Calculated properties

## Ga3SbSe3Te3 [Cm, No. 8]
PBE results
remark: doubtful
density of states within about 0.2 eV of the Fermi level: 0.057 states/eV per atom

## SrHfH6 [R-3m, No. 166]
revPBE results
calculated band gap: 0.00 eV

## MgAl2HfO6 [P4/mmm, No. 123]
PBEsol results
remark: without LO-TO splitting
highest zone-center phonon frequency: 888 cm-1

## YGa2Al3N6 [Cm, No. 8]
PBEsol results
mean electron effective mass: 0.25 m_e

## ordered GaTe0.25Se0.5S0.25 [P3m1, No. 156]
PET-MAD-S 1.6+D3(BJ) (machine-learned potential) results
elastic constant C44: 10.06 GPa
Poisson's ratio (Hill average): 0.247

## rock-salt TiC [Fm-3m]
PET-OMat-S (machine-learned potential) results
remark: without LO-TO splitting
highest zone-center phonon frequency: 467 cm-1

## AlB2N2P [Cm, No. 8]
PBE+D3(BJ) results
static dielectric constant: 10.0

## Ga7P4As3 [R3, No. 146]
PBEsol results
transverse speed of sound in a polycrystal: 3.223 km/s
elastic Debye temperature: 384.9 K

## ordered Mg0.5Cd0.5SnO3 [R3, No. 146], -1% (0001) biaxial strain
HSE06@PBE results
calculated band gap: 3.21 eV

## Al3GaH12 [R-3m]
PBEsol results
shear modulus (Hill average): 30.52 GPa
Young's modulus (Hill average): 70.03 GPa
elastic constant C11: 75.51 GPa
elastic constant C12: 12.72 GPa
elastic constant C13: 9.33 GPa

## ordered W0.4Mo0.6N [P-6m2, No. 187], uniaxial ε_[0001] = +2.4%, ε_⊥ = 0
PBE results
uniaxial stress, positive in tension: 15.40 GPa

## AlInO3 [R3c, No. 161], +1.6% biaxial (0001) strain at constant perpendicular cell length
HSE06@PBE results
calculated smallest direct gap: 3.828 eV

## NbV3O8 [Immm, No. 71]
PET-OMat-S (machine-learned potential) results
shear modulus (Hill average): 98.50 GPa
Young's modulus (Hill average): 256.0 GPa

## Lu2YSc3O9 [P3m1, No. 156], +1.5% (0001) biaxial strain
PBEsol results
mean electron effective mass: 1.44 m_e

## IrRhPt6 [P-6m2, No. 187], -2.4% (0001) biaxial strain
r2SCAN results
volume: 14.7 Å³/atom

## NbAl [R-3m]
r2SCAN results
density of states within about 0.2 eV of the Fermi level: 0.668 states/eV per atom

## WMoS2Se2 [P-6m2], -4.5% biaxial strain in the (0001) plane, other dimensions held
r2SCAN results
calculated smallest direct gap: 1.451 eV
expt.: WMoS2Se2 (alloy, P63/mmc): optical gap 1.74 eV (nanostructure, UV-Vis absorbance)

## 15R-SiC
PBE results
calculated smallest direct gap: 3.240 eV
expt.: SiC (cubic, F-43m): smallest direct gap 6.0 eV (300 K)

## TiNbSi4 [F222, No. 22]
SevenNet-l3i5 (machine-learned potential) results
remark: without LO-TO splitting
highest zone-center phonon frequency: 433 cm-1

## CdGa2O4 spinel
SCAN results
remark: doubtful: it includes the strain energy of another functional's geometry
formation energy: -1.86 eV/atom
expt.: formation enthalpy -1355 kJ/mol (298 K)

## ordered SnS0.4Te0.6 [I4/mmm, No. 139]
PET-MAD-S 1.6 (machine-learned potential) results
formation energy: -0.29 eV/atom

## Na3PAs2I2 [Fmm2, No. 42]
PBEsol results
remark: doubtful
mean electron effective mass: 1.30 m_e

## TiO2 [P6222, No. 180], +1% (10-10) biaxial strain
PBE results
static dielectric constant: 8.7
expt.: unstrained TiO2 (phase not stated): static permittivity 100 (typical value)

## MgCd3 [Pm-3m]
PBE results
density of states within about 0.2 eV of the Fermi level: 0.367 states/eV per atom
mean Fermi velocity: 12.42 10⁵ m/s
shear modulus (Hill average): 7.84 GPa
Young's modulus (Hill average): 22.17 GPa
elastic constant C11: 61.04 GPa
elastic constant C12: 33.61 GPa
expt.: MgCd3 (P63/mmc): shear modulus 11 GPa (Voigt average from measured stiffnesses)

## AlGa5Se6, sheet, biaxial in-plane strain ε = +1.5%
PBE results
energy relative to the unstrained cell: 3.091 meV/atom
mean in-plane stress, positive in tension: 1.198 N/m

## WS2 [P63/mmc, No. 194], +1.5% (0001) biaxial strain
HSE06 results
calculated band gap: 1.41 eV
expt.: unstrained WS2 (layer-type, P63/mmc): band gap 1.35 eV

## K5NaS3 [P-62m, No. 189]
PBE results
remark: doubtful
hole mass (harmonic mean over directions): 0.912 m_e

## Zn4TeSe3 [P-43m]
MACE-MPA-0 (machine-learned potential) results
longitudinal speed of sound in a polycrystal: 4.047 km/s
transverse speed of sound in a polycrystal: 2.144 km/s
elastic Debye temperature: 243.2 K

## ordered Mo0.25W0.75Se2, sheet, biaxial in-plane strain ε = +3%
PBEsol results
energy relative to the unstrained cell: 23.99 meV/atom
mean in-plane stress, positive in tension: 3.979 N/m

## TlAlPAs [P3m1, No. 156]
HSE06 results
calculated band gap: 0.21 eV

## Mo2Se3Te [Imm2], +3% biaxial strain in the (010) plane, other dimensions held
r2SCAN+D3(BJ) results
hole mass (harmonic mean over directions): 0.906 m_e
energy relative to the unstrained cell: 23.22 meV/atom
mean in-plane stress, positive in tension: 5.555 GPa

## Co2PtSi6 [P-3m1, No. 164]
PBE results
remark: doubtful: it includes the strain energy of another functional's geometry
formation energy: -0.40 eV/atom